First-principles data

| Crystal | Symmetry | System | Functional | Remark | Result | measured |
|---|---|---|---|---|---|---|
| alpha-quartz germanium oxide(0001) surface | - | 5.7 Å thick | PBEsol | - | ionization energy 8.15 eV | - |
| Li4PH | C2/c | C substituting for P, 1 in 4 | HSE06 | - | calculated gap between filled and empty levels 1.189 eV; net spin moment of the cell 1 μB; largest spin moment on one atom 0.489 μB | - |
| HfZrCrN3 | P3m1, no. 156 | Va_Cr^{0}, periodic cell with 24 atoms | rSCAN | - | density of states within about 0.4 eV of the Fermi level 0.263 states/eV per atom; spin polarisation near the Fermi level -4.18 %; net spin moment of the cell 5.901 μB; largest spin moment on one atom 2.315 μB | - |
| SrBiS2F | P4/nmm, no. 129 | free-standing 2D crystal, 2-layer slab | vdW-DF | - | electron affinity 4.53 eV | - |
| In5NP3As(010) surface | Imm2, no. 44 | 6.1 Å thick | LDA | doubtful: it includes the strain energy of another functional's geometry | surface energy 0.83 J/m2 | - |
| W2MoS5Se | - | Br_S (site 4 of 5) in a sheet, 1/15 substitution | HSE06@PBE | - | calculated widest gap near the Fermi level 1.178 eV; calculated gap between filled and empty levels 0.652 eV; net spin moment of the cell 1 μB; largest spin moment on one atom 0.359 μB | - |
| fluorite-type PtAl2 | Fm-3m | (111) surface, 13.6 Å film | PBEsol | - | surface energy 1.31 J/m2 | - |
| wurtzite magnesium monosulfide(10-10) surface | - | 13.9 Å thick | WC | - | electron affinity 3.34 eV | - |
| aragonite-type strontium carbonate(001) surface | - | 4.3 Å thick | PBE | - | calculated smallest direct gap 3.614 eV | - |
| HfZr2TiO8 | C222, no. 21 | vanadium incorporated on the Zr sublattice, 25% V substitution | HSE06 | - | calculated gap between filled and empty levels 3.146 eV; net spin moment of the cell 1 μB; largest spin moment on one atom 0.982 μB | - |
| GaAl3N4 | Pm | - | PBE | - | mean distance from Al to its 4 nearest neighbours 1.910 Å | - |
| GeSiO4 | Cmmm | (010) surface, 9.2 Å film | PBE | - | electron affinity 5.99 eV | - |
| sodium yttrium sulfide | R-3m, no. 166 | Na_i^{0}, 28-atom supercell, referenced to the pure elements | SevenNet-l3i5 (machine-learned potential) | - | formation energy 0.64 eV | - |
| NiCuAl | P3m1 | (11-20) surface, 6.6 Å film | PBEsol | - | surface energy 1.70 J/m2 | - |
| CuAl3(110) surface | P4/mmm, no. 123 | 7.9 Å thick | PBEsol | - | mean distance to the nearest neighbour 2.593 Å; distance between the film's outermost nuclei 6.159 Å; shortest distance between two atoms 2.475 Å | - |
| cubic zinc monoselenide(110) surface | - | 6.1 Å thick | PBE | - | electron affinity 3.80 eV | electron affinity = 4.12 eV ((110) face, photoemission ionisation energy minus band gap) |